| Crystal | Space group | Case | Method | Remark | Result | lab value |
|---|---|---|---|---|---|---|
| In8P3NAs4 | R3m | - | PET-OMAD-S (machine-learned potential) | - | isotropic shear modulus μ (Hill approximation) 27.09 GPa; Hill Young's modulus EH 70.76 GPa; stiffness matrix element C11 103.5 GPa; stiffness matrix element C12 41.93 GPa; stiffness matrix element C13 35.94 GPa; stiffness matrix element C33 112.7 GPa | - |
| Ba₄ZrTiSn₂O₁₂ | I4/mmm, tetragonal | - | MACE-MPA-0+D3(BJ) (machine-learned potential) | - | ΔEf -2.92 eV/atom | - |
| Si₂N₂O | Cmc2₁, orthorhombic | - | LDA | doubtful: it includes the strain energy of another functional's geometry | ΔEf -1.91 eV/atom | formation enthalpy = -925 kJ/mol (sinoite, 298.15 K) |
| CdZn₂Te₃ | I4̄m2, tetragonal | (100) face, 11.0 Å slab | PBEsol | - | E_surf 0.30 J m-2 | - |
| GaAlO₃ | Cm, monoclinic | neutral vacant Ga site (6-fold site), 30-atom cell, μi = μi(pure element) | LDA | doubtful: it includes the strain energy of another functional's geometry | defect formation energy 10.19 eV | - |
| TiMo₃S₄Se₄ | Pmm2, orthorhombic | - | GFN1-xTB (tight binding) | doubtful: the cell isn't fully relaxed | electronic density of states near the Fermi level (within about 0.4 eV) 0.362 states/eV per atom | - |
| ordered W₀.₅Mo₀.₅O₃ | P4/nmm, tetragonal | neutral vacant O site (next to 1 Mo), calculated in a cell of 32 atoms | PBE | doubtful | cell spin magnetic moment 0.220 Bohr magnetons; maximum local spin moment 0.033 Bohr magnetons | - |
| TaVB₄ | Immm, orthorhombic | - | PBE | - | volume 8.6 Å^3/atom | - |
| natrite (Na₂CO₃) | - | - | MACE-MPA-0+D3(BJ) (machine-learned potential) | - | volume 11.6 Å^3/atom | volume = 11.39 Å³/atom (110 K, diffraction) |
| PbBrI | P3m1, trigonal | - | HSE06@PBE | - | calculated minimum vertical band gap 3.076 eV | - |
| B₂NAs | C2/m, monoclinic | (010) face, 3.9 Å slab | PBE+D3(BJ) | - | electronic density of states near the Fermi level (within about 0.2 eV) 0.183 states/eV per atom | - |
| Cd₃S₂Se | P3m1, trigonal | neutral interstitial Cd, calculated in a cell of 24 atoms | PBEsol | doubtful | cell spin magnetic moment 0.014 Bohr magnetons | - |
| 4H-SiC | P63mc | - | GLLB-SC | - | calculated band gap 3.64 eV | band gap = 3.26 eV (4H, 300 K) |
| alpha-LiAlO₂ | - | (112̄0) face, 14.0 Å slab | PBEsol | - | electron affinity (EA) 2.21 eV | - |
| SnSSe | C2/m, monoclinic | atomically thin sheet, 3L | LDA | - | electron affinity (EA) 5.56 eV | - |
| ordered Sn₀.₅Ge₀.₅Se₂ | P3̄m1, trigonal | - | vdW-DF-C09 | doubtful | electronic density of states near the Fermi level (within about 0.4 eV) 0.228 states/eV per atom | - |
| La₂ScAlO₆ | R3̄, rhombohedral | (112̄0) face, 8.3 Å slab | PBEsol | - | avg. NN distance rNN 1.997 Å; film thickness measured between the outermost atomic centers 7.475 Å; shortest interatomic distance d_min 1.823 Å | - |
| ordered Sn₀.₅Si₀.₅ | F4̄3m, cubic | - | PBE | - | volumetric mass density 4.361 g/cm^3; avg. NN distance rNN 2.628 Å; average distance between Si and its 4 nearest neighbours 2.628 Å; average distance between Sn and its 4 nearest neighbours 2.628 Å | - |
| ordered Ge₀.₅Si₀.₅O₂ | Pmn2₁, orthorhombic | (100) face, 4.2 Å slab | HSE06@PBE | - | electron affinity (EA) 6.64 eV | - |
| ordered Cs₀.₅Rb₀.₅O | Imm2, orthorhombic | - | PBE+D4 | - | mh* (harmonic average over directions) 1.958 m0 | - |
| AlGa3Sb2Bi2 | C2 | - | PBE | - | ΔEf -0.06 eV/atom | - |
| WPtNi | Imm2, orthorhombic | (010) face, 5.6 Å slab | PBE | - | E_surf 3.08 J m-2 | - |
| CuGaI₄ | C2/m, monoclinic | - | PBE+D3(BJ) | without LO-TO splitting | ω_max(Γ) 174 1/cm | - |
| BiAlO3 | C2/m | (001) surface, 13.5 Å film | revTPSS | doubtful: it includes the strain energy of another functional's geometry | E_surf 0.44 J m-2 | - |
| Ga₂NAs | R3m, rhombohedral | (112̄0) face, 5.4 Å slab | PBEsol | - | electronic density of states near the Fermi level (within about 0.2 eV) 0.422 states/eV per atom | - |
| SnGeSeTe | R3m, rhombohedral | (112̄0) face, 8.5 Å slab | optB88-vdW | - | calculated band gap 0.76 eV | - |
| Hf₃TaTi₄Si₈ | Pm, monoclinic | neutral antisite Hf on the Ti sublattice (site 3 of 4), calculated in a cell of 32 atoms | PBEsol | - | electronic density of states near the Fermi level (within about 0.4 eV) 0.384 states/eV per atom | - |
| In₆AlGaN₈ | Cm, monoclinic | - | SevenNet-0 (machine-learned potential) | - | isotropic shear modulus μ (Hill approximation) 56.97 GPa; Hill Young's modulus EH 149.3 GPa; ω_max(Γ) of the simulation cell 607.2 1/cm; formation energy referenced to the Pm phases of In₃GaN₄ and In₃AlN₄ -0.902 meV atom⁻¹ | - |
| SrPd2As2 | I4/mmm | - | PBE+rVV10L | - | calculated band gap 0.00 eV | band gap = 0 eV (a metal, no gap) |
| Co₃NiSi₈ | Cmmm, orthorhombic | neutral antisite Si on the Co sublattice (site 2 of 2), calculated in a cell of 24 atoms | LDA | - | electronic density of states near the Fermi level (within about 0.4 eV) 0.249 states/eV per atom | - |
| LaPtIn | P6̄2m, hexagonal | - | r2SCAN | - | ΔEf -1.11 eV/atom | - |
| TiTa₂Nb₂N₅ | C2/m, monoclinic | (100) face, 6.9 Å slab | MACE-MPA-0 (machine-learned potential) | - | E_surf 1.38 J m-2 | - |